hybrid DFT (HSE06) gives Ir5Ni (P4/mmm) a volume of 13 Å³ per atom. rVV10 predicts that AlSeAt (C2/m) has a volume of 34 Å³ per atom. PET-OMAD-S (machine-learned potential) gives ordered In$_{0.5}$Al$_{2.5}$As$_2$Bi (P3m1, trigonal) a volume of 26 Å³ per atom. OFR2 predicts that MgSn5 (P-62m) (+0.75% uniaxial strain along [0001]) has a volume of 25 Å³ per atom. DFT-PBEsol gives Y$_4$RuCo (I422, tetragonal) a volume of 23 Å³ per atom. SCAN predicts that MgYAg$_2$ (P4/mmm, tetragonal) has a volume of 21 Å³ per atom. DFT (r2SCAN) gives Sr$_4$MgS$_5$ (I4/mmm, tetragonal) a volume of 26 Å³ per atom. DFT-PBEsol predicts that ScPt$_2$Cd (Fmmm, orthorhombic) (remark: doubtful: it relaxed to a cell whose proportions differ from the given one's by over 8%) has a volume of 17 Å³ per atom. vdW-DF2 predicts that calcium chromate(VI) (I4$_1$/amd, tetragonal) has a volume of 15 Å³ per atom. Experimentally, it has a volume of 13.89 Å³/atom (diffraction). PET-OMAD-S+D3(BJ) (machine-learned potential) predicts that ordered Al$_{0.8}$Ga$_{0.2}$N (Immm, orthorhombic) ((001) plane strained biaxially by -1.2%) has a volume of 8 Å³ per atom. DFT (r2SCAN) gives Cs$_2$LiLuCl$_6$ (Fm$\bar{3}$m, cubic) a volume of 28 Å³ per atom. DFT (r2SCAN) gives Co$_4$Ga$_3$Ge (P4/mmm, tetragonal) (+1% strain applied along the [110] axis) a volume of 12 Å³ per atom. DFT-PBEsol predicts that NaAlSn2O6 (R3) has a volume of 11 Å³ per atom. hybrid DFT (HSE06) predicts that CuSi (Immm, orthorhombic) (at 10 GPa) has a volume of 13 Å³ per atom. PET-OMAD-S (machine-learned potential) predicts that PdSnS$_2$ (R$\bar{3}$m, rhombohedral) has a volume of 18 Å³ per atom. DFT (r2SCAN) predicts that chalcopyrite copper aluminium disulphide (I$\bar{4}$2d, tetragonal) has a volume of 18 Å³ per atom. When CuAlS2 (I-42d) is measured, the volume is 18.38 Å³/atom (diffraction). hybrid DFT (HSE06) predicts that AgAl$_3$ (Cmcm, orthorhombic) has a volume of 17 Å³ per atom. MACE-MPA-0 (machine-learned potential) predicts that tetragonal K2NaOBr (No. 123) has a volume of 26 Å³ per atom. DFT (r2SCAN) gives TiMoGe$_2$Si$_2$ (Amm2, orthorhombic) (+2% strain applied along the [001] axis) a volume of 15 Å³ per atom. DFT (r2SCAN) predicts that Ge$_3$S$_2$Se (Cmcm, orthorhombic) has a volume of 21 Å³ per atom. DFT-PBEsol predicts that AlBNP (P3m1, trigonal) has a volume of 11 Å³ per atom. DFT-PBEsol predicts that ZrSc$_2$Pt$_3$Pd$_3$In$_3$ (Imm2, orthorhombic) ((100) plane strained biaxially by -1%) has a volume of 17 Å³ per atom. SCAN predicts that Ag$_2$B (P6$_3$/mmc, hexagonal) has a volume of 14 Å³ per atom. DFT (r2SCAN) predicts that Cd$_6$STe$_5$ (P$\bar{3}$m1, trigonal) has a volume of 27 Å³ per atom.